{"formula": "hexagonal MgTiHg6", "sg": "P-6m2", "xc": "DFT (PBEsol)", "N(E) within ~0.2 eV of E_F [states/eV per atom]": 0.657}
{"formula": "orthorhombic Mn2AuAl", "sg": "Pmmm", "case": "ε_biax = +0.75% in the (001) plane", "xc": "DFT-LDA", "N(E) within ~0.2 eV of E_F [states/eV per atom]": 0.913, "average electron speed at the Fermi level [10⁵ m/s]": 2.821, "spin polarisation near the Fermi level [%]": -37.05, "largest atomic spin magnetic moment [Bohr magnetons]": 2.721}
{"formula": "trigonal ReSSe", "sg": "P-3m1", "xc": "r2SCAN meta-GGA", "N(E) within ~0.2 eV of E_F [states/eV per atom]": 0.641}
{"formula": "orthorhombic Ni3Zn3Ge2", "sg": "Pmm2", "case": "shear strain of +3.38% between the [001] and [010] directions", "xc": "r2SCAN+rVV10", "N(E) within ~0.2 eV of E_F [states/eV per atom]": 0.368, "E_strained − E_unstrained [meV atom⁻¹]": 2.244, "τ [GPa]": 1.699}
{"formula": "hexagonal Ni2Si", "xc": "LAK", "N(E) within ~0.2 eV of E_F [states/eV per atom]": 0.538}
{"formula": "rhombohedral VWCAs", "sg": "R3m", "xc": "DFT (PBE)", "N(E) within ~0.2 eV of E_F [states/eV per atom]": 0.607, "average electron speed at the Fermi level [10⁵ m/s]": 3.036, "Drude ħω_p (rms average over x, y and z) [eV]": 3.685, "Drude plasma frequency for light polarized in the basal plane [eV]": 3.620, "c-axis unscreened plasma energy [eV]": 3.813, "direction-averaged resistivity scaling figure of merit (ρ_0λ) [10⁻¹⁶ Ω m²]": 12.94}
{"formula": "rhombohedral CdSnPSb", "sg": "R3m", "xc": "DFT (PBEsol)", "N(E) within ~0.2 eV of E_F [states/eV per atom]": 0.375}
{"formula": "tetragonal K2BiNbO6", "sg": "P4/mmm", "case": "lattice fixed to that of K2TaNbO6", "xc": "DFT (PBEsol)", "remark": "doubtful", "N(E) within ~0.2 eV of E_F [states/eV per atom]": 0.059}
{"formula": "rhombohedral Cd3Mg", "sg": "R-3m", "xc": "DFT (PBEsol)", "N(E) within ~0.2 eV of E_F [states/eV per atom]": 0.329, "average electron speed at the Fermi level [10⁵ m/s]": 10.97}
{"formula": "B2 ZnPd", "sg": "Pm-3m", "xc": "DFT (PBEsol)", "N(E) within ~0.2 eV of E_F [states/eV per atom]": 0.421, "average electron speed at the Fermi level [10⁵ m/s]": 6.627}
{"formula": "monoclinic WZr3Si2Ge2", "sg": "Pm", "case": "lattice fixed to that of WTi3Si2Ge2", "xc": "DFT (PBEsol)", "N(E) within ~0.2 eV of E_F [states/eV per atom]": 0.552}
{"formula": "trigonal NbZrN2", "sg": "P3m1", "case": "shear strain of +2.25% between the [0001] and [1-100] directions", "xc": "DFT (PBEsol)", "N(E) within ~0.2 eV of E_F [states/eV per atom]": 0.706, "average electron speed at the Fermi level [10⁵ m/s]": 2.897, "E_strained − E_unstrained [meV atom⁻¹]": 0.809, "τ [GPa]": 0.876}
{"formula": "trigonal HfW2MoN4", "sg": "P3m1", "case": "shear strain of +3% between the [1-100] and [11-20] directions", "xc": "AM05", "N(E) within ~0.2 eV of E_F [states/eV per atom]": 0.359}
{"formula": "orthorhombic Co4HfNbSi4", "sg": "Cmmm", "case": "ε_biax = +0.8% in the (010) plane", "xc": "PBE+SOC", "N(E) within ~0.2 eV of E_F [states/eV per atom]": 0.543}
{"formula": "cubic LiPbTiH6", "sg": "F-43m", "xc": "DFT (PBE)", "N(E) within ~0.2 eV of E_F [states/eV per atom]": 0.417, "largest atomic spin magnetic moment [Bohr magnetons]": 0.236}
{"formula": "TaMoIr3Co3", "sg": "Amm2", "case": "-0.75% biaxial strain in the (010) plane", "xc": "DFT (PBEsol)", "N(E) within ~0.2 eV of E_F [states/eV per atom]": 0.714, "E_strained − E_unstrained [meV atom⁻¹]": 3.012, "⟨σ_∥⟩ (tension positive) [GPa]": -4.757}
{"formula": "Ag2CuSn", "sg": "Pmm2", "case": "+0.5% uniaxial strain along [001]", "xc": "TPSS", "N(E) within ~0.2 eV of E_F [states/eV per atom]": 0.271}
{"formula": "Ni3Fe", "sg": "I4/mmm", "experimental value": "Ni3Fe (Pm-3m): ordered moment 3 μB (for Fe, ordered alloy, approximate value, neutron scattering)", "xc": "DFT (PBEsol)", "N(E) within ~0.2 eV of E_F [states/eV per atom]": 0.990, "average electron speed at the Fermi level [10⁵ m/s]": 2.407, "spin polarisation near the Fermi level [%]": -67.21, "largest atomic spin magnetic moment [Bohr magnetons]": 2.744}
{"formula": "hexagonal AuCu2Sn", "sg": "P-6m2", "xc": "rSCAN", "N(E) within ~0.2 eV of E_F [states/eV per atom]": 0.407, "average electron speed at the Fermi level [10⁵ m/s]": 10.08}
{"formula": "TiVO4", "sg": "I-4m2", "case": "+1% uniaxial strain along [001], other dimensions held", "xc": "DFT (PBE)", "N(E) within ~0.2 eV of E_F [states/eV per atom]": 0.556, "spin polarisation near the Fermi level [%]": 96.37, "largest atomic spin magnetic moment [Bohr magnetons]": 0.801, "E_strained − E_unstrained [meV atom⁻¹]": 0.580, "uniaxial stress (tension positive) [GPa]": 1.675}
{"formula": "HfMoCN", "sg": "P3m1", "xc": "TPSS", "N(E) within ~0.2 eV of E_F [states/eV per atom]": 0.693, "average electron speed at the Fermi level [10⁵ m/s]": 3.116}
{"formula": "ZrNb3Al2C2", "sg": "P3m1", "case": "at 6 GPa", "xc": "DFT-LDA", "N(E) within ~0.2 eV of E_F [states/eV per atom]": 0.385}
{"formula": "fcc Ag", "case": "at a pressure of 2.5 GPa", "experimental value": "Ag (Fm-3m) at ambient pressure: plasma energy 9.01 eV (Drude fit by eye to infrared optical constants)", "xc": "DFT-LDA", "N(E) within ~0.2 eV of E_F [states/eV per atom]": 0.271, "average electron speed at the Fermi level [10⁵ m/s]": 13.96, "Drude ħω_p (rms average over x, y and z) [eV]": 9.053, "direction-averaged resistivity scaling figure of merit (ρ_0λ) [10⁻¹⁶ Ω m²]": 8.538}
{"formula": "trigonal TiTaNbC3", "sg": "P3m1", "xc": "MS2", "N(E) within ~0.2 eV of E_F [states/eV per atom]": 0.294}